Computed values

1. PuOs₂Si₂(100) (I4/mmm, #139), d_slab = 8.2 Å: DFT (LDA) magnetic moment 1.0 μB/atom
2. MnInSn (P4/mbm, #127): DFT (PBEsol) magnetic moment 0.7 μB/atom
3. Co₂Ag₃Cu(11-20) (P3m1, #156), d_slab = 5.4 Å: HSE12s magnetic moment 0.7 μB/atom
4. TiMnRhCo (F-43m, #216): DFT (LDA) magnetic moment 1.2 μB/atom
5. Cs₂MnCl₆(110) (Fm-3m, #225), d_slab = 3.6 Å: WC magnetic moment 0.3 μB/atom
6. IrCo4Al5 (P4/mmm), (101) surface, 11.2 Å film: HSE12s magnetic moment 0.5 μB/atom
7. KTlInTiCl₆ (R3, #146): rev-vdW-DF2+SOC magnetic moment 0.1 μB/atom
8. Zr₅Fe₄Rh(110) (P4/mmm, #123), d_slab = 8.9 Å: DFT (PBEsol) magnetic moment 0.1 μB/atom
9. CsMnBr3 (P63/mmc), (10-10) surface, 6.5 Å film: r2SCAN+rVV10 (remark: not the ground state) magnetic moment 1.0 μB/atom
10. HfTiC2, (100) film, about 10 Å thick ({110} on the underlying cubic axes), with Cr for the outermost Ti: DFT (PBEsol) magnetic moment 0.1 μB/atom
11. MnFe₂B(110) (I-4, #82), d_slab = 11.8 Å: DFT (PBEsol) (remark: doubtful) magnetic moment 0.6 μB/atom
12. SrMnGe(100) (P4/nmm, #129), d_slab = 9.9 Å: DFT (r2SCAN) magnetic moment 0.9 μB/atom
13. Li₂UN₂(10-11) (P-3m1, #164), d_slab = 10.5 Å: DFT (PBEsol) magnetic moment 0.4 μB/atom
14. FePt₂, (10-10)-oriented slab, ~13 Å thick, outermost Fe replaced by Mn: DFT (r2SCAN) magnetic moment 1.5 μB/atom
15. Heusler TaCo₂Al: DFT (LDA) magnetic moment 0.4 μB/atom [measured: saturation moment per atom = 0.375 μB]
16. Zr₃VS₈ (R-3m, #166), ultrathin sheet, 2 ML: r2SCAN+D3(BJ) magnetic moment 0.1 μB/atom
17. WIr₂Co (Ama2, #40): DFT (PBEsol) magnetic moment 0.1 μB/atom
18. VMoS₂Te₂ (Cm, #8): rev-vdW-DF2 magnetic moment 0.1 μB/atom
19. MnCoB₂ (Pmc2₁, #26): DFT (r2SCAN) magnetic moment 0.6 μB/atom [measured: Co0.5Mn0.5B (alloy, Pnma): saturation moment per atom = 0.4245 μB (VSM)]
20. trivanadium tetrasulfide (C2/m, #12): DFT (PBEsol) (remark: not the ground state) magnetic moment 0.3 μB/atom
21. Mg₄MnPd₅(110) (P4/mmm, #123), d_slab = 4.3 Å: HSE12s (remark: not the ground state) magnetic moment 0.5 μB/atom
22. SrCuMnSe₃ (P2₁/m, #11): DFT (PBEsol) magnetic moment 0.7 μB/atom
23. uranium dibismuthide (P4/nmm, #129): hybrid DFT (HSE06) (remark: not the ground state) magnetic moment 0.7 μB/atom
24. NpRu₂Si₂(100) (I4/mmm, #139), d_slab = 4.1 Å: DFT (PBEsol) magnetic moment 0.7 μB/atom
25. Y₂NiF₈(001) (C2/m, #12), d_slab = 8.6 Å: hybrid DFT (HSE06) magnetic moment 0.2 μB/atom
26. VMnCoPt (P-1): DFT (PBEsol) (remark: doubtful) magnetic moment 0.3 μB/atom
27. TaAu, (101)-oriented slab, film thickness ~12 Å, {111}-oriented with respect to the parent cubic axes, V in place of the outermost Ta: DFT (r2SCAN) magnetic moment 0.7 μB/atom
28. manganese disilicide, (001)-oriented slab, ~15 Å thick, outermost Si replaced by Ge: hybrid DFT (HSE06) magnetic moment 0.6 μB/atom
29. GdDyV₂O₈ (I-4m2, #119): hybrid DFT (HSE06) magnetic moment 1.0 μB/atom
30. Cs₂IrOCl₅(001) (Cmcm, #63), d_slab = 17.3 Å: DFT (PBEsol) magnetic moment 0.2 μB/atom
31. scheelite-type UGeO₄: DFT (r2SCAN) magnetic moment 0.3 μB/atom
32. TmMn2Ge2 (I4/mmm): DFT (r2SCAN) magnetic moment 1.8 μB/atom